Compound & Symmetry & System & Method & Remark & Result & lab value \\
\hline
Cs$_2$S$_3$ & Cmc2$_1$ & - & PW91 & - & mean atomic volume 35.9 Å³/atom & volume 34.21 Å³/atom (diffraction) \\
YI & P-3m1 & - & rVV10 & without LO-TO splitting & highest optical phonon frequency at Γ 196 cm-1 & - \\
NbSnSe$_4$ & - & sheet & PBEsol & - & work function φ 5.38 eV & - \\
Sb$_2$S$_3$ & - & sheet & PBE & - & electron affinity 4.28 eV & - \\
K$_3$TeF & Pm$\bar{3}$m & (001)-plane biaxial strain: -1.2% & PBE & - & hole effective mass (harmonic mean over directions) 0.664 m_e & - \\
Ge2Si3 & Cm & - & GFN1-xTB (tight binding) & - & mean atomic volume 22.9 Å³/atom & - \\
Si$_2$CGe & P3m1 & - & PBEsol & - & density of electronic states g(E) within roughly 0.4 eV on either side of the Fermi level 0.230 states/eV per atom & - \\
α-quartz GeO2 & P3221 & - & SevenNet-0 (machine-learned potential) & - & mean atomic volume 14.3 Å³/atom & volume 13.53 Å³/atom (diffraction) \\
B2 AgGd & Pm$\bar{3}$m & - & LDA & - & ΔH$_f$ -0.31 eV per atom & - \\
LuGaPAs & Pmm2 & (010)-plane biaxial strain: +1.6% & PBE0@PBE & doubtful: the step to a band edge, which was taken from another method's bands, may not hold here & theoretical energy gap 1.58 eV & - \\
CdMnSeTe & R3m & ↑↓↑↓ spin stacking of (0001) planes & PBE & doubtful: it includes the strain energy of another functional's geometry & E − E$_{FM}$ (FM-initialized reference) -4.80 meV per Mn atom & - \\
Ga$_2$SeTe$_2$ & - & sheet & PBEsol & - & ΔH$_f$ -0.24 eV per atom & - \\
YSc$_2$InN$_4$ & I4/mmm & +2.25% [100] uniaxial strain & PET-MAD-S 1.6 (machine-learned potential) & - & wavenumber of the lowest-lying optical phonon at the Brillouin zone centre (negative if imaginary) 117.2 cm-1 & - \\
rhombohedral La2HgSnO6 & R-3 & - & SevenNet-l3i5 (machine-learned potential) & without LO-TO splitting & highest optical phonon frequency at Γ 566 cm-1 & - \\
ε-TiH2 & I4/mmm & - & revPBE & doubtful & ⟨v$_F$⟩ 1.994 10⁵ m/s & - \\
AgScSe$_2$ & I4$_1$/amd & +2% [110] uniaxial strain & PBE & - & mean strain normal to the load axis -0.952 % & - \\
V$_4$C & Pm$\bar{3}$m & - & PET-MAD-S 1.6 (machine-learned potential) & - & VRH shear modulus G 16.71 GPa; isotropic Young's modulus in the Voigt–Reuss–Hill (VRH) scheme 48.77 GPa; c$_{11}$ 247.7 GPa; c$_{12}$ 173.6 GPa; c$_{44}$ 9.16 GPa; Hill-averaged Poisson ratio 0.459 & - \\
ordered Mg$_{0.25}$Zn$_{0.75}$O & P3m1 & (0001)-plane biaxial strain: +0.5% & HSE06@PBE & - & theoretical energy gap 2.87 eV & Mg0.25Zn0.75O (alloy, wurtzite, P63mc): band gap 3.8 eV (film, 300 K, optical absorption) \\
AlB$_5$P$_6$ & Amm2 & - & PBE+D3(BJ) & - & ΔH$_f$ 0.15 eV per atom & - \\
WMoS$_2$Se$_2$ & - & sheet, under an in-plane biaxial strain of +1.5% & HSE06@PBE & - & theoretical E$_g$ (direct) 1.858 eV & - \\
KLaV2O6 & P4/mmm & - & MACE-MPA-0 (machine-learned potential) & - & bulk modulus B$_0$ 172 GPa & - \\
YSc$_3$InN$_5$ & R3m & - & r2SCAN & - & ΔH$_f$ -1.65 eV per atom & - \\
SiO2 & P6422 & - & PET-MAD-S 1.6 (machine-learned potential) & - & wavenumber of the lowest-lying optical phonon at the Brillouin zone centre (negative if imaginary) -78.48 cm-1 & - \\
InGaAl2N4 & Pm & +2% biaxial strain in the (001) plane, other dimensions held & PBE & - & conduction-band effective mass 0.19 m_e & - \\
L12 Fe3Ni & Pm-3m & -3.6% biaxial strain in the (111) plane, other dimensions held & PBE & - & net spin moment 1.20 μB per atom & - \\
MoCrAs$_4$ & P2 & - & PET-OMat-S (machine-learned potential) & - & bulk modulus B$_0$ 115 GPa & - \\
CoAl$_3$ & P4/mmm & (001)-plane biaxial strain: +2.4% & r2SCAN+rVV10 & doubtful & E$_{strained}$ − E$_{unstrained}$ 11.07 meV/atom & - \\
thortveitite-type Mn$_2$P$_2$O$_7$ & - & - & PBE+U & - & largest single-site spin moment (m$_{max}$) 4.660 Bohr magnetons & - \\
Li$_6$O$_2$ClBr & P4/mmm & (001)-plane biaxial strain: -2% & MACE-MPA-0 (machine-learned potential) & - & E$_{strained}$ − E$_{unstrained}$ 3.536 meV/atom; avg. in-plane stress (+ = tension) -2.333 GPa & - \\
Na$_2$PtH$_4$ & I4/mmm & - & r2SCAN & - & hole effective mass (harmonic mean over directions) 2.414 m_e & - \\
ordered W$_{0.5}$Mo$_{0.5}$N & P$\bar{3}$m1 & - & PBEsol & - & mean atomic volume 9.9 Å³/atom & - \\
Co2NiSi6 & P-3m1 & -1.2% biaxial strain in the (0001) plane & PBE & - & mean atomic volume 12.7 Å³/atom & - \\